We ran WC on orthorhombic RuGa2 (Fddd, no. 70) (under biaxial strain of +2.25% in the (001) plane) and found that its atomic volume is 14.5 Å³/atom. When rhombohedral HgZn5S4Te2 (R3, no. 146) is calculated with HSE, the atomic volume is 23.7 Å³/atom. When SbRh3 (Pm-3m) (-1.2% biaxial strain in the (001) plane) is calculated with PBEsol+SOC, the atomic volume is 14.7 Å³/atom. We ran N12 on cubic Ti3AlC (Pm-3m, no. 221) and found that its atomic volume is 14.1 Å³/atom. When orthorhombic CuAl5 (Pmmm, no. 47) is calculated with GGA-PBEsol, the atomic volume is 15.2 Å³/atom. When VCr3B2 (Fmm2) is calculated with GGA-PBEsol, the atomic volume is 9.4 Å³/atom. We ran SCAN+rVV10 on Al6PAs2Sb3 (P3m1) (+1.5% biaxial strain in the (0001) plane) and found that its atomic volume is 26.0 Å³/atom. When monoclinic ordered Ge0.25Si0.75 (P2/m, no. 10) (under biaxial strain of -1.5% in the (010) plane) is calculated with GFN1-xTB (tight binding), the atomic volume is 22.1 Å³/atom. We ran DFT-LDA on MgScAg2 (Fm-3m) and found that its atomic volume is 17.7 Å³/atom. When trigonal TaZrVN3 (P3, no. 143) is calculated with PET-OMat-S (machine-learned potential), the atomic volume is 11.3 Å³/atom. We ran vdW-DF2 on hexagonal PF5 (phosphorus pentafluoride) (P63/mmc, no. 194) (under an applied pressure of 1 GPa) and found that its atomic volume is 12.0 Å³/atom. When hexagonal ScMg3 (P63/mmc, no. 194) is calculated with OFR2, the atomic volume is 22.3 Å³/atom. When Al4GeHfO10 (Amm2) (at 2.5 GPa) is calculated with HSE, the atomic volume is 10.3 Å³/atom. We ran HSE on orthorhombic TiGe (Cmcm, no. 63) and found that its atomic volume is 15.8 Å³/atom. Experiment gives unstrained AuSn (P63/mmc) a volume of 22.35 Å³/atom (diffraction). When NiAs-type AuSn (under uniaxial strain of +1% in the [0001] direction) is calculated with HSE, the atomic volume is 23.1 Å³/atom. When SnPb3Se3Te (R3m) is calculated with GFN1-xTB (tight binding), the atomic volume is 29.4 Å³/atom. We ran GGA-PBEsol on tetragonal MgSnN2 (magnesium tin nitride) (I-42d, no. 122) (under uniaxial strain of -1% in the [100] direction) and found that its atomic volume is 13.9 Å³/atom. We ran PET-OMat-S (machine-learned potential) on rhombohedral Pd5In (R32, no. 155) and found that its atomic volume is 16.1 Å³/atom. We ran optB86b-vdW on rhombohedral Hf2ZnN (R-3m, no. 166) (under biaxial strain of -1.2% in the (0001) plane) and found that its atomic volume is 15.1 Å³/atom. We ran GGA-PBEsol on orthorhombic TiTaMo3 (Fmm2, no. 42) and found that its atomic volume is 15.8 Å³/atom. When monoclinic CsInSe2 (C2/c, no. 15) is calculated with r2SCAN+D4, the atomic volume is 37.4 Å³/atom. When trigonal Mg2B (P-3m1, no. 164) is calculated with DFT-LDA, the atomic volume is 15.5 Å³/atom. When orthorhombic BeHgZnS3 (Imm2, no. 44) (under biaxial strain of +0.75% in the (100) plane) is calculated with GGA-PBEsol, the atomic volume is 19.3 Å³/atom. When cubic Ca4Sc6O13 (I-43m, no. 217) is calculated with SevenNet-l3i5 (machine-learned potential), the atomic volume is 18.4 Å³/atom.